InGaPAs (P3m1), -1.6% biaxial strain in the (0001) plane | MACE-MPA-0 (machine-learned potential) | atomic volume 24.7 Å³ per atom
InGa4PSb4 (R3m), ε_biax = +1% in the (10-10) plane | PET-OMat-S (machine-learned potential) | atomic volume 29.8 Å³ per atom
TiPdSi2 (Pmc2_1) | DFT-PBE | atomic volume 15.0 Å³ per atom
YNbN2S (P-6m2), -0.5% [0001] uniaxial strain | DFT-PBEsol | atomic volume 14.5 Å³ per atom
Bi4S3Te3 (C2/m), under 3 GPa | MACE-MPA-0+D3(BJ) (machine-learned potential) | atomic volume 28.7 Å³ per atom
Mn2CoPd (P4/mmm) | DFT (r2SCAN) | atomic volume 13.4 Å³ per atom
molybdenum monophosphide (MoP) (P6_3/mmc) | DFT-PBEsol | atomic volume 14.2 Å³ per atom [observed: MoP (P-6m2): volume = 14.35 Å³/atom (diffraction)]
VTaO4 (Cmc2_1) | MACE-MPA-0 (machine-learned potential) | atomic volume 12.5 Å³ per atom
TaNb3W4Mo4 (Cm), +1.5% [100] uniaxial strain | DFT-PBE | atomic volume 16.7 Å³ per atom
Mg2CdPb (Pmm2), ε_biax = -3% in the (100) plane | RPBE | atomic volume 25.4 Å³ per atom
Ge5SiN8 (I-4), ε_biax = +1% in the (001) plane | PET-OMAD-S (machine-learned potential) | atomic volume 11.1 Å³ per atom
MgCdZn2Te4 (Cm), ε_biax = +0.75% in the (001) plane | DFT (r2SCAN) | atomic volume 31.6 Å³ per atom
L21 MnNi2Si | optB86b-vdW | atomic volume 11.3 Å³ per atom
CdZnS2 (P3m1), -2.4% [1-100] uniaxial strain | Stillinger-Weber (force field) | atomic volume 21.9 Å³ per atom
Y2Sc2InN5 (R3m), ε_biax = -1.5% in the (11-20) plane | PET-OMat-S (machine-learned potential) | atomic volume 12.8 Å³ per atom
wurtzite aluminium antimonide | DFT-PBE | atomic volume 30.2 Å³ per atom [observed: AlSb (F-43m): volume = 28.86 Å³/atom (diffraction)]
CGeSi14 (P-42m) | GFN1-xTB (tight binding) | atomic volume 20.5 Å³ per atom
Tm2ZrV3Ge6 (Immm) | DFT-PBE | atomic volume 17.7 Å³ per atom
MoWTe4 (P-6m2) | rev-vdW-DF2 | atomic volume 25.4 Å³ per atom
GeSiO4 (C2), ε_biax = +2.4% in the (001) plane | DFT-PBEsol | atomic volume 16.3 Å³ per atom
Pb4SSe3 (I4/mmm) | PET-MAD-S 1.6 (machine-learned potential) | atomic volume 28.9 Å³ per atom
Sn4S7Te (R3m), ε_biax = +2% in the (0001) plane | DFT (LDA) | atomic volume 24.4 Å³ per atom
Sn2ZrTiO6 (P4mm) | LDA+U (remark: doubtful: it relaxed to a cell whose proportions differ from the given one's by over 8%) | atomic volume 13.0 Å³ per atom
magnesia (MgO) (Fm-3m), ε_biax = -0.8% in the (001) plane | PET-MAD-S 1.6 (machine-learned potential) | atomic volume 9.2 Å³ per atom [observed: unstrained MgO (Fm-3m): volume = 9.31 Å³/atom (296 K, diffraction)]